First-principles data

Ge7S5SeTe (R3m) | r²SCAN | volume per atom 22.5 A^3/atom
Fe-Ni-Ga compound FeNi<sub>2</sub>Ga (P4/mmm) | rVV10 | volume per atom 12.0 A^3/atom
SrI<sub>2</sub> (strontium iodide) (P6<sub>3</sub>/mmc) | GGA-PBEsol | volume per atom 36.4 A^3/atom [experiment: SrI2 (Pbca): volume 41.18 Å³/atom (diffraction)]
Zr<sub>4</sub>B<sub>2</sub>SbS (P-6m2) | SevenNet-l3i5 (machine-learned potential) | volume per atom 17.8 A^3/atom
C<sub>3</sub>H<sub>12</sub>GaN (R3m), under an applied pressure of 8 GPa | r2SCAN+D4 | volume per atom 6.8 A^3/atom [experiment: C3H12GaN (R3m) at ambient pressure: volume 9.78 Å³/atom (150 K, diffraction)]
K<sub>2</sub>Mg<sub>2</sub>SbBi (P2<sub>1</sub>/m) | MACE-MPA-0 (machine-learned potential) | volume per atom 33.7 A^3/atom
ilmenite-type MnGeO<sub>3</sub> (R-3), (0001) in-plane biaxial strain of -1% | rigid-ion Morse (force field) | volume per atom 10.4 A^3/atom [experiment: unstrained MnGeO3 (Pbca): volume 12.20 Å³/atom (diffraction)]
PbSn<sub>2</sub>ZnTe<sub>4</sub> (lead tin zinc telluride) (Pmm2) | GGA-PBEsol | volume per atom 29.9 A^3/atom
β-InSe, input structure in space group P63/mmc | rVV10 | volume per atom 30.9 A^3/atom
Cu2AuGaSe4 (I-42m) | r²SCAN | volume per atom 22.2 A^3/atom
D022-Mn<sub>3</sub>Ga | r²SCAN (remark: not the ground state) | volume per atom 12.9 A^3/atom
HfAlN (hafnium aluminum nitride) (P4/nmm) | r2SCAN+rVV10 | volume per atom 13.2 A^3/atom